formula  symmetry  system  theory  remark  result  measured
ZnHgTe2  P3m1  on the lattice of CdHgTe2  DFT-PBEsol  -  shear modulus (Hill average) 16.57 GPa; Young's modulus (Hill average) 41.24 GPa; elastic constant C11 48.41 GPa; elastic constant C12 17.66 GPa; elastic constant C13 11.91 GPa; elastic constant C33 62.85 GPa  -
ScBa2Cu3O7  Pmmm  -  MACE-MPA-0 (machine-learned potential)  -  lowest optical phonon at the zone centre (negative if imaginary) 42.80 cm⁻¹  -
ordered PbZr0.5Hf0.5O3  Pmm2  -1% isotropic strain within the (001) plane  HSE06@PBE  -  theoretical band gap 3.23 eV  -
TaWNi6  P-6m2  -0.8% biaxial strain in the (0001) plane  EAM (force field)  -  energy relative to the unstrained cell 2.228 meV/atom; mean in-plane stress, positive in tension -3.876 GPa  -
SrCdZnAs2  P3m1  +1% isotropic strain within the (0001) plane  r²SCAN+D4  -  energy relative to the unstrained cell 1.754 meV/atom; mean in-plane stress, positive in tension 1.149 GPa  -
BeCd3O4  I-42m  -  PET-OMat-S (machine-learned potential)  -  shear modulus (Hill average) 32.00 GPa; Young's modulus (Hill average) 87.72 GPa; elastic constant C11 141.2 GPa; elastic constant C12 100.4 GPa; elastic constant C13 100.5 GPa; elastic constant C33 132.8 GPa  -
MoSTe  -  freestanding sheet, uniaxial Δa/a_0 = -2%, with a the shortest lattice vector  PBEsol+D3(BJ)  doubtful  hole mass (harmonic mean over directions) 2.064 m_e  -
hexagonal close-packed Sn  -  hexagonal close-packed starting structure  WC  -  volume 26.2 Å³ per atom  Sn (I41/amd): volume = 27.06 Å³/atom (298 K, diffraction)